Simulation summary

Task: estimate the HSE06 result for orthorhombic Ca3MnN3 (space group Cmcm).
Answer: calculated maximum gap around the Fermi energy 1.536 eV, calculated gap between the highest occupied and lowest unoccupied levels 1.536 eV and largest on-site spin moment 1.851 μB

Task: estimate the r²SCAN+rVV10 result for a substitutional Te impurity at the S site (Te_S) (4-fold site) in triclinic MgS2O7 (magnesium pyrosulfate) (space group P-1) (1-in-8 replacement) (remark: doubtful: the cell isn't fully relaxed).
Answer: substitution energy 3.50 eV

Task: estimate the HSEsol+SOC result for the (11-20) hexagonal Sc2PBi surface (space group P63/mmc) (9.4 Å slab).
Answer: calculated bandgap energy 0.00 eV

Task: estimate the r2SCAN result for InAl2GaAs2Sb2 (space group Cm).
Answer: average distance from Al to its 4 nearest neighbors 2.575 Å and average distance from Ga to its 4 nearest neighbors 2.597 Å

Task: estimate the vdW-DF3-opt1 result for tetragonal Ca2Ni3CuGa4 (space group P-4m2).
Answer: electronic density of states near the Fermi level (within about 0.4 eV) 0.558 states/eV per atom

Task: estimate the HSE06 result for a neutral Ca-site vacancy (V_Ca) (site 3 of 4) in orthorhombic Ca7Sn2GeN2 (space group Cmmm) (24 atoms/cell).
Answer: electronic density of states near the Fermi level (within about 0.4 eV) 0.309 states/eV per atom

Task: estimate the HSE06+D3(BJ) result for a neutral In interstitial in In5GaSe3S3 (space group P1) (36-atom cell).
Answer: calculated maximum gap around the Fermi energy 1.162 eV and calculated gap between the highest occupied and lowest unoccupied levels 0.000 eV

Task: estimate the LDA result for a substitutional Se impurity at the P site (Se_P) in NaCl-type neptunium monophosphide (doped with 25% selenium).
Answer: electronic density of states near the Fermi level (within about 0.4 eV) 3.097 states/eV per atom, degree of spin polarisation around EF 79.10 %, total magnetization of the cell 13.95 μB and largest on-site spin moment 3.357 μB

Task: estimate the HSEsol result for orthorhombic Y2RuNiGa4 (space group Amm2).
Answer: electronic density of states near the Fermi level (within about 0.4 eV) 0.450 states/eV per atom

Q: What does TM give for As substituting for P in CaAuP (space group P63/mmc) (1 in 8)?
A: The substitution energy is 0.03 eV.

Q: What does HSE12s give for the (001) orthorhombic La3FeC3 surface (space group Cmcm) (8.2 Å slab)?
A: The calculated bandgap energy is 0.00 eV.

Task: estimate the HSE06 result for the (100) surface of Fe4CoPt3 (space group I4/mmm) (9.4 Å film) (remark: doubtful: the cells may be in different spin or electronic states, so their differences needn't come from the stated change).
Answer: magnetization M 2.06 Bohr magnetons per atom

Q: What does BEEF-vdW give for Ta5VMo4 (space group P4/mmm) (remark: doubtful: it includes the strain energy of another functional's geometry)?
A: The formation enthalpy is -0.14 eV atom⁻¹.

Task: estimate the HSE06 result for Be2BO3F (space group R-3c).
Answer: lattice constant a 4.431 Å and lattice constant c 25.03 Å
Experiment gives it a = 4.443, c = 24.956 Å (153 K, diffraction).

Task: estimate the vdW-DF2 result for a neutral P-on-S antisite (P_S) in a sheet of Ag2CdP2S6 (33 atoms/cell).
Answer: total magnetization of the cell 1 μB and largest on-site spin moment 0.303 μB

Task: estimate the LDA result for a 2D form of hexagonal VSe2 (vanadium diselenide) (space group P-6m2) (4-layer slab).
Answer: magnetization M 0.24 Bohr magnetons per atom

Q: What does optB88-vdW give for a neutral Pd vacancy in PdCuTe4 (space group P2/m) (24-atom cell) (remark: doubtful: the cells may differ in a second way, such as a distortion that only some of them made, so their differences needn't come from the stated change)?
A: The electronic density of states near the Fermi level (within about 0.4 eV) is 0.512 states/eV per atom.

Task: estimate the optB88-vdW result for a substitutional Sb impurity at the Ge site (Sb_Ge) (site 1 of 4) in trigonal Ni6PtGe4 (space group P3m1) (1-in-12 replacement) (remark: doubtful: it includes the strain energy of another functional's geometry).
Answer: substitution energy -0.16 eV

Task: estimate the HSEsol result for hexagonal Fe3Si (triiron silicide) (space group P63/mmc).
Answer: magnetization M 1.91 Bohr magnetons per atom
Experiment gives Fe3Si (D0_3, Fm-3m) a saturation moment per atom of 1.27 μB (6.5 K, bulk, prepared at 800 C).

Q: What does PBEsol give for cubic TaPtIn (space group F-43m)?
A: The Voigt–Reuss–Hill shear modulus is 70.90 GPa, the Young's modulus E in the Hill approximation is 187.6 GPa, the elastic constant C11 is 254.9 GPa, the elastic constant C12 is 137.2 GPa, the elastic constant C44 is 80.26 GPa and the Hill-averaged Poisson ratio is 0.323.

Task: estimate the LDA result for a neutral Mg-on-La antisite (Mg_La) (next to 12 La) in cubic MgLa7 (space group Fm-3m) (32 atoms/cell).
Answer: electronic density of states near the Fermi level (within about 0.4 eV) 1.246 states/eV per atom

Task: estimate the MEAM (force field) result for triclinic Ni2Cu13 (space group P-1).
Answer: bulk elastic modulus 148 GPa

Q: What does HSE06 give for a neutral Ca-on-Ga antisite (Ca_Ga) in hexagonal Ca2Cu3Ga (space group P63/mmc) (36 atoms/cell)?
A: The electronic density of states near the Fermi level (within about 0.4 eV) is 0.393 states/eV per atom.

Q: What does r2SCAN give for a substitutional Zr impurity at the Sc site (Zr_Sc) (8-fold site) in tetragonal Sc3PtNi2 (space group P4/mmm) (1-in-12 replacement)?
A: The lattice constant a is 3.212 Å, the lattice constant c is 9.537 Å, the doped-site bond distance d_avg, averaged over the 8 nearest neighbours is 2.711 Å and the relative change in volume per atom is 0.443 %.

Task: estimate the PBEsol result for tetragonal Zr2NbRh (space group P4/mmm).
Answer: electronic density of states near the Fermi level (within about 0.2 eV) 1.007 states/eV per atom and ⟨vF⟩ 3.583 10⁵ m/s

Q: What does r2SCAN give for In substituting for Ca in CaAgRhH6 (space group F-43m) (1 in 8)?
A: The substitution energy is 4.56 eV.

Q: What does PBEsol give for Br substituting for Se (site 1 of 2) in Pb7S2Se3Te2 (space group P-1) (1 in 6)?
A: The substitution energy is -0.10 eV.

Q: What does MACE-MPA-0 (machine-learned potential) give for a neutral As interstitial (As_i) in tetragonal La2Pd4GeAs3 (space group P-4m2) (30-atom supercell, referenced to the pure elements)?
A: The defect formation enthalpy ΔHf is 1.95 eV.

Task: estimate the PBEsol result for tetragonal Mg3Ge2 (space group P43212).
Answer: bulk elastic modulus 54 GPa

Q: What does r²SCAN+D3(BJ)-ATM give for a substitutional Br impurity at the Se site (Br_Se) (site 2 of 5) in trigonal Ga7AlTe3Se5 (space group P3m1) (1-in-15 replacement)?
A: The calculated gap between the highest occupied and lowest unoccupied levels is 0.000 eV.

Q: What does PBEsol give for a (001)-oriented slab of CaIn2Ir4Sn4 (approximately 14 Å thick, indexed in the ordered unit cell, with Si on the outermost Sn sites)?
A: The electronic density of states near the Fermi level (within about 0.2 eV) is 0.479 states/eV per atom.

Task: estimate the LDA result for the (10-10) hexagonal ZrTi5 surface (space group P-62m) (8.9 Å slab).
Answer: calculated bandgap energy 0.00 eV